| Crystal | Symmetry | System | Method | Cell volume per atom [A^3/atom] | measured |
|---|---|---|---|---|---|
| CsCu₂Br₃ | Cmcm | +0.5% axial strain in the [010] direction | PET-OMAD-S (machine-learned potential) | 27.9 | unstrained CsCu2Br3 (Cmcm): volume = 29.52 Å³/atom (diffraction) |